Within DFT (r2SCAN), FeNiAs2 (P21/m) is found to have a net spin moment of 0.00 μB per atom.
Within r2SCAN+rVV10, Mo2AlC MAX phase (P63/mmc, hexagonal) is found to have a volume of 13.1 Å³ per atom.
Within DFT (r2SCAN), Li4CuSeO6 (C2/m, monoclinic) is found to have a ρ of 4.28 g cm⁻³, an energy relative to the most stable decomposition products of 17 meV atom⁻¹ and a cohesive energy of the solid of 4.04 eV/atom.
Within DFT (r2SCAN), Mn5Co4B3 (Amm2, orthorhombic) is found to have a volume of 10.3 Å³ per atom.
CsRbO (F-43m) (compare: mixture) was studied in DFT (PBEsol), where its V0 (PBEsol) equals 27.11 Å³ per atom and its E_form at the PBEsol level equals -0.969 eV/atom.
Within DFT (PBE), Ti6FeSb2 (Fm-3m, cubic) is found to have a volume of 17.8 Å³ per atom.
Within GW (G₀W₀@r2SCAN), Ba2GaNbO6 (Fm-3m, cubic) is found to have a computed E_gap of 5.10 eV.
Within DFT (r2SCAN), NaMn(CN)3 (R-3) is found to have a largest local moment of 4.18 μB, a magnetic polarization J of 0.20 T and an energy by which FM order is favored over the best competing order of 7 meV per magnetic atom.
Within r2SCAN+U, KDy2NiO5 (Pnma) is found to have a ρ of 7.06 g cm⁻³ and an energy relative to the most stable decomposition products of 36 meV atom⁻¹.
Within DFT (r2SCAN), Tb3Mg11Ru2 (P-3m1, trigonal) (remark: 4f moments left out; the magnetic order is undecided) is found to have a largest local moment of 0.05 μB, a magnetic polarization J of 0.01 T, a spin polarization ratio at the Fermi energy (absolute value) of 7 % and an energy by which FM order is favored over the best competing order of 2 meV per magnetic atom.
Within r2SCAN+U+rVV10, CsMnF4 (P4/mbm, tetragonal) is found to have a computed E_gap of 1.23 eV.
Within DFT (PBE), Ba2Pt (R-3m, rhombohedral) is found to have a net spin moment of 0.00 μB per atom.
Within r2SCAN+rVV10, Cd3BeS4 (Cmcm) is found to have a volume of 22.8 Å³ per atom.
CsSmSn (P4/nmm, tetragonal) was studied in DFT (r2SCAN) (remark: 4f levels left out), where its computed minimum vertical gap between the valence and conduction bands equals 0.43 eV.
CaY4ON4 (I4/mmm, tetragonal) was studied in DFT (r2SCAN), where its ρ equals 5.35 g cm⁻³, its energy relative to the most stable decomposition products equals 18 meV atom⁻¹ and its cohesive energy of the solid equals 6.25 eV/atom.
Within r2SCAN0, Cs2NaAl3F12 (P4332, cubic) is found to have a net spin moment of 0.00 μB per atom.
Within DFT (r2SCAN), Co2Be7Si2 (P3m1, trigonal) is found to have a ρ of 4.11 g cm⁻³, an energy relative to the most stable decomposition products of 19 meV atom⁻¹, a cohesive energy of the solid of 4.30 eV/atom and a DOS(EF) of 0.07 per eV per atom.
In the lab, ScNiGa2 (Cmcm) shows a volume of 15.59 Å³/atom (diffraction). ScNiGa2 (Cmcm, orthorhombic) was studied in DFT (PBE), where its volume equals 15.7 Å³ per atom.
La2TaReN6 (R3, rhombohedral) was studied in hybrid DFT (HSE06), where its computed minimum vertical gap between the valence and conduction bands equals 1.83 eV.
Experimentally, LaAs (Fm-3m) has a cohesive energy of 1039 kJ/mol (heats of formation). Within DFT (PBE), rock-salt LaAs (Fm-3m) is found to have a ρ of 5.98 g cm⁻³, an energy relative to the most stable decomposition products of -318 meV atom⁻¹, a cohesive energy of the solid of 5.17 eV/atom and a DOS(EF) of 0.064 per eV per atom.
GdPt2B (P6222, hexagonal) was studied in DFT (r2SCAN), where its E_f equals -1.05 eV/atom.
Within DFT (r2SCAN), ReTcB4 (Pmmn) is found to have an E_f of -0.47 eV/atom.
Li2AgVS4 (P-42m, tetragonal) was studied in G₀W₀@r2SCAN, where its min. Eg^dir (G0W0, r2SCAN start) equals 3.15 eV and its direct QP gap minus fundamental QP gap (G_0W_0 from r2SCAN) equals 0.16 eV.
Within G₀W₀@HSE06, K2Ba3S6 (Pmm2, orthorhombic) (start: HSE06) is found to have a minimum direct G0W0 band gap (HSE06 starting point) of 3.75 eV and an excess of the smallest direct quasiparticle bandgap over the fundamental one in one-shot GW from HSE06 of 0.11 eV.
Within r2SCAN+rVV10, CsSrI3 (P63/mmc, hexagonal) is found to have an E_f of -1.80 eV/atom.
Within DFT (PBE), MgCoAl2 (Cmcm, orthorhombic) is found to have a net spin moment of 0.00 μB per atom.
Mn3Bi2 (Ibam) was studied in DFT (r2SCAN), where its self-consistent anisotropy field Ba at the r2SCAN level equals 4.4 T, its self-consistent r2SCAN magnetic hardness parameter equals 2.09, its upper bound on (BH)_max from self-consistent r2SCAN equals 51 kJ/m³ and its magnetization μ_0M (r2SCAN) equals 0.51 T.
LiVIr2 (Fm-3m, cubic) was studied in DFT (r2SCAN), where its volume equals 12.7 Å³ per atom.
In experiments on HfPdGa (P-62c), the volume is 16.99 Å³/atom (293 K, diffraction). HfPdGa (P-62c, hexagonal) was studied in DFT (r2SCAN), where its volume equals 17.0 Å³ per atom.
NaLi2NbO4 (I-42m, tetragonal) was studied in hybrid DFT (HSE06), where its computed E_gap equals 6.58 eV.
Au2Ga2Sn (P63/mmc, hexagonal) was studied in DFT (r2SCAN), where its volume equals 20.4 Å³ per atom.
Nb6Ni7Ga6 (P-4m2, tetragonal) was studied in DFT (PBE), where its net spin moment equals 0.00 μB per atom.